| compound | symmetry | system | method | remark | result | experimental value |
|---|---|---|---|---|---|---|
| Ga3Al2N2P3 | Cm, no. 8 | substitutional carbon impurity at the nitrogen site (next to 2 Al and 2 Ga), 1 in 6 | BEEF-vdW | - | calculated largest eigenvalue gap in the neighborhood of the Fermi level 0.451 eV; calculated gap between the highest occupied and lowest unoccupied levels 0.000 eV | - |
| InGaAs2 | Pmm2 | Al substituting for In (site 1 of 2), 1 in 6 | DFT-HSE06 | - | calculated largest eigenvalue gap in the neighborhood of the Fermi level 0.919 eV; calculated gap between the highest occupied and lowest unoccupied levels 0.919 eV | undoped Ga0.5In0.5As (alloy, F-43m): band gap = 0.81 eV |
| RbCl2 | I4/mmm, no. 139 | neutral vacant rubidium site, 30-atom cell | DFT-HSE06 | - | calculated largest eigenvalue gap in the neighborhood of the Fermi level 3.152 eV; calculated gap between the highest occupied and lowest unoccupied levels 0.000 eV; total spin moment per cell 1 μ_B; maximum atom-resolved spin moment 0.220 μ_B | - |
| fergusonite gadolinium niobate | - | - | DD-RSH-CAM | - | calculated largest eigenvalue gap in the neighborhood of the Fermi level 6.155 eV; calculated gap between the highest occupied and lowest unoccupied levels 6.155 eV; maximum atom-resolved spin moment 6.988 μ_B | band gap = 4.93 eV (monoclinic fergusonite, powder, UV-vis diffuse reflectance) |
| ST12 germanium | - | substitutional tin dopant (site 1 of 2), 1 in 48 | DFT-HSE06 | - | calculated largest eigenvalue gap in the neighborhood of the Fermi level 0.849 eV; calculated gap between the highest occupied and lowest unoccupied levels 0.849 eV | - |
| W4STe7 | Pm | neutral W vacancy (site 3 of 4), 24-atom cell | r²SCAN0 | doubtful | calculated largest eigenvalue gap in the neighborhood of the Fermi level 1.001 eV; calculated gap between the highest occupied and lowest unoccupied levels 1.001 eV | - |
| CdAs2 | I4122 | W substituting for Cd, 1 in 8 | HSE12s | - | calculated largest eigenvalue gap in the neighborhood of the Fermi level 0.208 eV; calculated gap between the highest occupied and lowest unoccupied levels 0.208 eV; total spin moment per cell 2 μ_B; maximum atom-resolved spin moment 1.348 μ_B | undoped CdAs2 (I4122): band gap = 1.0 eV (298 K) |
| Cd3Zn5S4Se4 | P3m1, no. 156 | - | DFT-HSE06 | - | calculated largest eigenvalue gap in the neighborhood of the Fermi level 1.767 eV; calculated gap between the highest occupied and lowest unoccupied levels 1.767 eV | - |
| Hf2Sn2S5Se3 | Pm, no. 6 | neutral vacant selenium site (site 1 of 3), 24-atom cell | r²SCAN0 | - | calculated largest eigenvalue gap in the neighborhood of the Fermi level 2.024 eV; calculated gap between the highest occupied and lowest unoccupied levels 2.024 eV | - |
| alpha-tellurium dioxide | - | substitutional cobalt impurity at the tellurium site, 1 in 8 | HISS | doubtful | calculated largest eigenvalue gap in the neighborhood of the Fermi level 1.708 eV | undoped TeO2 (P41212): band gap = 3.58 eV (powder, 295 K, diffuse reflectance) |
| Na2In2GeSe6 | Cc, no. 9 | neutral vacant selenium site (site 5 of 6), 44-atom cell | r²SCAN+D3(BJ)-ATM | - | calculated largest eigenvalue gap in the neighborhood of the Fermi level 1.833 eV; calculated gap between the highest occupied and lowest unoccupied levels 1.833 eV | undoped Na2In2GeSe6 (monoclinic, Cc): band gap = 2.47 eV |
| LiNbO3-type magnesium titanate | R3c, no. 161 | - | PBEsol0 | - | calculated largest eigenvalue gap in the neighborhood of the Fermi level 5.873 eV; calculated gap between the highest occupied and lowest unoccupied levels 5.873 eV | MgTiO3 (geikielite, R-3): band gap = 3.7 eV |
| Ca2CrPO7 | Cm, no. 8 | neutral vacant oxygen site (site 1 of 5), 33-atom cell | DFT-HSE06 | doubtful | calculated largest eigenvalue gap in the neighborhood of the Fermi level 1.007 eV | - |
| GeS2 (germanium disulfide) | P42/nmc, no. 137 | - | r²SCAN+D3(BJ) | - | calculated largest eigenvalue gap in the neighborhood of the Fermi level 1.567 eV; calculated gap between the highest occupied and lowest unoccupied levels 1.567 eV | GeS2 (phase not stated): band gap = 3.4 eV |
| Ba2Lu2O5 | Ima2 | neutral O vacancy (site 3 of 3), 36-atom cell | DFT-HSE06 | - | calculated largest eigenvalue gap in the neighborhood of the Fermi level 2.481 eV; calculated gap between the highest occupied and lowest unoccupied levels 1.390 eV | - |
| CsK2Br3 | P-3m1, no. 164 | - | revTPSS | - | calculated largest eigenvalue gap in the neighborhood of the Fermi level 4.750 eV; calculated gap between the highest occupied and lowest unoccupied levels 4.750 eV | - |
| CdS (cadmium sulphide) | Pmmn, no. 59 | substitutional arsenic impurity at the sulfur site (site 1 of 2), 1 in 12 | DFT-HSE06 | - | calculated largest eigenvalue gap in the neighborhood of the Fermi level 1.371 eV; calculated gap between the highest occupied and lowest unoccupied levels 0.000 eV | undoped CdS (greenockite, P63mc): band gap = 2.4 eV |
| GaAl2As3 | Pm, no. 6 | substitutional zinc impurity at the aluminum site (site 4 of 4), 12.5% Zn | DFT-PBEsol | - | calculated largest eigenvalue gap in the neighborhood of the Fermi level 1.093 eV; calculated gap between the highest occupied and lowest unoccupied levels 0.000 eV | - |
| CuHgSeBr | Pmma | Ag substituting for Hg (site 2 of 2), 1 in 8 | DFT-HSE06 | doubtful: the run may have ended in a false, metastable or unconverged electronic or spin state | calculated largest eigenvalue gap in the neighborhood of the Fermi level 1.350 eV; calculated gap between the highest occupied and lowest unoccupied levels 0.000 eV | - |
| InGaAl2P4 | I-42m, no. 121 | neutral vacant phosphorus site, 40-atom cell | DFT-HSE06 | - | calculated largest eigenvalue gap in the neighborhood of the Fermi level 1.563 eV; calculated gap between the highest occupied and lowest unoccupied levels 0.000 eV | - |
| Ga2Al4P3As3 | Cm | - | DD-r²SCANH | - | calculated largest eigenvalue gap in the neighborhood of the Fermi level 2.211 eV; calculated gap between the highest occupied and lowest unoccupied levels 2.211 eV | - |
| CaPdF4 | I4/mcm, no. 140 | - | vdW-DF-C09 | - | calculated largest eigenvalue gap in the neighborhood of the Fermi level 2.484 eV; calculated gap between the highest occupied and lowest unoccupied levels 0.859 eV | - |
| CdZn6Te7 | R3m, no. 160 | neutral vacant zinc site (site 1 of 6), 42-atom cell | DFT-PBEsol | doubtful | calculated largest eigenvalue gap in the neighborhood of the Fermi level 0.722 eV | - |
| TiBi2FeO6 | R3 | neutral Bi vacancy (site 1 of 2), 30-atom cell | r²SCAN0 | - | calculated largest eigenvalue gap in the neighborhood of the Fermi level 4.247 eV; calculated gap between the highest occupied and lowest unoccupied levels 4.247 eV; total spin moment per cell 15 μ_B; maximum atom-resolved spin moment 4.230 μ_B | - |
| ZrI2Cl | Amm2, no. 38 | substitutional fluorine impurity at the chlorine site, 12.5% F | r²SCAN+D3(BJ) | - | calculated largest eigenvalue gap in the neighborhood of the Fermi level 0.770 eV; calculated gap between the highest occupied and lowest unoccupied levels 0.261 eV | - |
| BaSrCu2S2F2 | P4mm | neutral Cu vacancy, 32-atom cell | DFT-r2SCAN | - | calculated largest eigenvalue gap in the neighborhood of the Fermi level 2.150 eV; calculated gap between the highest occupied and lowest unoccupied levels 0.000 eV | - |
| titanium dioxide-II | - | substitutional sodium impurity at the titanium site, 1 in 8 | PBE0 | doubtful | calculated largest eigenvalue gap in the neighborhood of the Fermi level 2.644 eV | TiO2 (Pbcn): band gap = 3.18 eV (powder, nanostructure, valence-loss EELS and UV-VIS diffuse reflectance) |
| orthorhombic magnesium silicon nitride | - | substitutional antimony impurity at the magnesium site, 12.5% Sb | r²SCANh | doubtful | calculated largest eigenvalue gap in the neighborhood of the Fermi level 1.339 eV | undoped MgSiN2 (Pna21): band gap = 5.6 eV (X-ray emission and absorption) |
| CsKZnSn | Ama2 | neutral Sn vacancy, 32-atom cell | r²SCAN50 | doubtful | calculated largest eigenvalue gap in the neighborhood of the Fermi level 2.021 eV; calculated gap between the highest occupied and lowest unoccupied levels 2.021 eV | - |
| orthorhombic perovskite lanthanum gallate | - | substitutional cobalt impurity at the gallium site, 1 in 8 | DD-r²SCANH | doubtful: the run may have ended in a false, metastable or unconverged electronic or spin state | calculated largest eigenvalue gap in the neighborhood of the Fermi level 3.851 eV; calculated gap between the highest occupied and lowest unoccupied levels 3.851 eV; total spin moment per cell 4 μ_B; maximum atom-resolved spin moment 3.210 μ_B | undoped LaGaO3 (Pnma): band gap = 4.4 eV |
| GaAl4P2As3 | Cm, no. 8 | - | r²SCAN+D3(BJ)-ATM | - | calculated largest eigenvalue gap in the neighborhood of the Fermi level 1.780 eV; calculated gap between the highest occupied and lowest unoccupied levels 1.780 eV | - |
| Sr3Ca3As4P2 | P-62m, no. 189 | substitutional tin impurity at the phosphorus site, 1 in 6 | DSH | doubtful | calculated largest eigenvalue gap in the neighborhood of the Fermi level 0.278 eV; calculated gap between the highest occupied and lowest unoccupied levels 0.278 eV; total spin moment per cell 1 μ_B | - |